Na2CdHfSe2Te2 (Fmm2)
functional: AM05
remark: doubtful: it includes the strain energy of another functional's geometry
heat of formation: -0.77 eV per atom

KNbO3 (P4mm), -4.5% uniaxial strain along [001]
functional: optB88-vdW
remark: without LO-TO splitting
highest optical phonon frequency at Γ: 571 cm^-1
observed: unstrained KNbO3 (orthorhombic perovskite, Amm2): highest zone-centre phonon 600 cm⁻¹ (ceramic, 300 K, Raman)

Sc4CSeS2 (P2/m, #10)
functional: hybrid DFT (HSE06)
DOS within ~0.2 eV of EF: 0.254 states/eV per atom

Pb5Si3 (Cm, #8)
functional: hybrid DFT (HSE06)
minimum optical phonon frequency ω_min at the Γ point (imaginary modes negative): 17.87 cm^-1

Rb2TaNbO6 (Imm2)
functional: DFT (r2SCAN)
density: 6.644 g/cc
average nearest-neighbor distance: 2.091 Å
a-axis lattice constant: 5.799 Å
unit-cell edge length b: 8.002 Å
unit-cell parameter c: 5.825 Å
⟨dNN⟩ (Rb site, 12-fold coordination): 2.882 Å

Sn3InN (Pm-3m, #221)
functional: r2SCAN+rVV10
heat of formation: 0.47 eV per atom

Sn2TeS3 (R-3m, #166)
functional: r2SCAN+SOC
mean atomic volume: 26.3 Å³ per atom

Ge5Sn3 (R3m, #160)
functional: DFT-PBEsol
DOS within ~0.2 eV of EF: 0.081 states/eV per atom

Sc2YGaN4 (R3m, #160), with the lattice vectors of Sc2InGaN4
functional: DFT-PBEsol
minimum optical phonon frequency ω_min at the Γ point (imaginary modes negative): 106.0 cm^-1
direction-averaged optical dielectric constant: 10.59
direction-averaged n(0): 3.254

PtRu3 (Pm-3m, #221)
functional: DFT (LDA)
minimum optical phonon frequency ω_min at the Γ point (imaginary modes negative): 137.7 cm^-1

BaSr2NiO4 (C2/c, #15)
functional: hybrid DFT (HSE06)
minimum optical phonon frequency ω_min at the Γ point (imaginary modes negative): -581.5 cm^-1

Sr2RuH6 (Fm-3m, #225), ε_biax = +3% in the (001) plane, all other strains zero
functional: r2SCAN+D3(BJ)-ATM
strain energy: 8.710 meV/atom
mean in-plane stress (negative in compression): 3.658 GPa

Ti6InSb2 (P-62m, #189)
functional: DFT-PBEsol
calculated electronic band gap: 0.00 eV

Tl2In2Br5Cl (P1, #1)
functional: DFT (r2SCAN)
direction-averaged optical dielectric constant: 4.417
direction-averaged n(0): 2.102

NaBO2 (Cmc21, #36)
functional: hybrid DFT (HSE06)
calculated smallest direct gap: 5.911 eV

CN (Pnnm), -1% uniaxial strain along [010]
functional: hybrid DFT (HSE06)
minimum optical phonon frequency ω_min at the Γ point (imaginary modes negative): 293.7 cm^-1

TiRuAl2 (F-43m, #216), pressure: 4 GPa
functional: DFT-PBEsol
mean atomic volume: 13.8 Å³ per atom

Fe2PtPd (P4/mmm, #123)
functional: HLE17
magnetic moment per atom: 1.71 μB/atom

CoCN2 (P63/mmc)
functional: DFT-PBEsol
mean atomic volume: 8.6 Å³ per atom

α-ZnP2 (P43212), +3% biaxial strain in the (001) plane, other dimensions held
functional: hybrid DFT (HSE06)
calculated smallest direct gap: 2.197 eV
observed: unstrained ZnP2 (P43212): smallest direct gap 2.46 eV (at an unstated temperature)

KCo2As2 (I4/mmm, #139)
functional: DFT (r2SCAN)
a-axis lattice constant: 3.739 Å
unit-cell parameter c: 13.68 Å
density: 5.327 g/cc
average nearest-neighbor distance: 2.505 Å
observed: a = 3.805, c = 13.573 Å (ThCr2Si2-type tetragonal, single crystal, 300 K, single-crystal x-ray diffraction)

HfAu5 (P-62m, #189)
functional: DFT (r2SCAN)
intrinsic resistivity at 300 K: 24.7 micro-ohm cm

Pb3ZnSeTe3 (Amm2)
functional: rev-vdW-DF2
heat of formation: -0.39 eV per atom

Pd4SnBi (F-43m, #216)
functional: WC
mean atomic volume: 18.2 Å³ per atom

Cs3Li2I5 (Imm2, #44)
functional: PBEsol+D3(BJ)
remark: doubtful: it relaxed to a cell whose proportions differ from the given one's by over 8%
heat of formation: -1.90 eV per atom

Zr3Mo3N4 (R32, #155)
functional: hybrid DFT (HSE06)
heat of formation: -0.88 eV per atom

Ta5Ru (C2/m)
functional: HSE12s
calculated electronic band gap: 0.00 eV

InAl5P6 (C222)
functional: hybrid DFT (HSE06)
calculated electronic band gap: 2.32 eV

Ba2GeO4 (Pnma, #62)
functional: hybrid DFT (HSE06)
mean atomic volume: 17.0 Å³ per atom

La4Y2O9 (P3m1)
functional: DFT-PBEsol
mean atomic volume: 15.1 Å³ per atom

zinc blende GaN (F-43m, #216)
functional: DFT-PBEsol
remark: without LO-TO splitting
highest optical phonon frequency at Γ: 536 cm^-1
observed: highest zone-centre phonon 552 cm⁻¹

Ba2SeH2 (I4/mmm, #139)
functional: DFT (LDA)
minimum optical phonon frequency ω_min at the Γ point (imaginary modes negative): 77.19 cm^-1